Computed values

## SnSSe (space group C2/m)
PBE+D3(BJ) results
theoretical smallest direct gap: 1.003 eV

## HfZr2TiO8 (space group C222), +0.8% uniaxial strain along [001]
PBEsol0 results
theoretical smallest direct gap: 5.287 eV

## BaLiTeF (space group P4/nmm)
HSE03 results
theoretical smallest direct gap: 3.206 eV

## zinc oxide (ZnO) (space group F4̄3m)
WC results
theoretical smallest direct gap: 0.557 eV
lab value: band gap = 3.27 eV (zinc blende)

## CdMgCl₄, 2D sheet, isotropic in-plane strain of +1.6%
LDA results
theoretical smallest direct gap: 3.853 eV

## Pb₃SnTi₂O₉ (space group Pmm2)
SCAN results
theoretical smallest direct gap: 2.485 eV

## InAlN₂ (space group I4̄2d)
GW (G0W0 from PBE) results
theoretical smallest direct gap: 2.389 eV
lab value: Al0.5In0.5N (alloy, wurtzite, P63mc): optical gap = 2.56 eV (film, sputtered on sapphire, degenerate n-type 10^20-10^21 cm-3, Burstein-Moss shifted)

## BaSrP₄O₁₂ (space group P2/m), sheared by +0.75% between the [100] and [010] axes
optB88-vdW results
theoretical smallest direct gap: 5.115 eV

## YLuAl2O6 (space group P-3m1), -1.6% biaxial strain in the (0001) plane
HSE06@PBE results
theoretical smallest direct gap: 5.823 eV

## cubic cesium lead fluoride (space group Pm3̄m), uniaxial [001] strain of -1.5%
HSE06 results
theoretical smallest direct gap: 3.621 eV

## Ga₄PAs₃ (space group Pc), +1% equibiaxial strain in (010)
r2SCAN results
theoretical smallest direct gap: 1.151 eV
lab value: Ga4PAs3 (alloy, F-43m): band gap = 1.72 eV (film, photoluminescence)

## barium orthoplumbate (Ba₂PbO₄) (space group Pbam), at the lattice parameters of Sr₂PbO₄
PBE results
theoretical smallest direct gap: 1.773 eV

## hafnium titanate (HfTiO₄) (space group P4̄m2), at the lattice parameters of HfZrO₄
HSE06 results
theoretical smallest direct gap: 3.775 eV

## Ge₂SiN₄ (space group R3m)
HSE06 results
theoretical smallest direct gap: 3.245 eV

## MgZn₃S₄ (space group P3m1), +3% (0001) biaxial strain, out-of-plane dimension fixed
HSEsol results
theoretical smallest direct gap: 3.229 eV
lab value: Zn0.75Mg0.25S (alloy, P63mc): band gap = 3.95 eV (film, 300 K, optical transmission)

## Ba₃PbSn₄O₁₂ (space group Pmm2)
HSE06@PBE results
theoretical smallest direct gap: 2.807 eV